Simulation summary

crystal, symmetry, case, method, remark, result, experiment
SrCaSi, "F4̄3m, cubic", -, LDA, -, volume 32 Å³ per atom, SrCaSi (Pnma): volume = 30.63 Å³/atom (diffraction)
Mo₆GaSb, "Pm3̄, cubic", -, WC, -, density of states within about 0.2 eV of the Fermi level 0.502 states/eV per atom, -
CaNiCuSi₂, "I4̄m2, tetragonal", -, PBEsol, -, "elastic constant C33 187.0 GPa; elastic constant C44 63.43 GPa; Drude plasma energy (mean over directions) 5.572 eV; Drude plasma energy (in the basal plane) 5.373 eV; Drude plasma energy (along c) 5.950 eV; resistivity times mean free path, ρλ (mean over directions) 10.00 10⁻¹⁶ Ω m²", -
In₄P₂AsSb, "I4̄, tetragonal", -, GFN1-xTB (tight binding), without LO-TO splitting, highest zone-center phonon frequency 333 cm⁻¹, -
MgBiO3, R-3, +1% biaxial strain in the (10-10) plane, HSE06, -, computed band gap 1.9 eV, -
Sc₂SbAsO₆, "R3m, rhombohedral", "biaxial ε∥ = +0.8%, (101̄0) plane", HSE06, -, lowest optical phonon at the zone centre (negative if imaginary) 73.92 cm⁻¹, -
1T-VS2, P-3m1, +1.12% shear strain between [11-20] and [0001], r2SCAN, -, density of states within about 0.2 eV of the Fermi level 0.337 states/eV per atom; mean Fermi velocity 1.502 10⁵ m/s; spin polarisation near the Fermi level 69.44 %; largest spin moment on one atom 1.093 μB, -
Ti₃ReNi₂, "P4/mmm, tetragonal", -, MS-B86bl, -, volume 14 Å³ per atom, -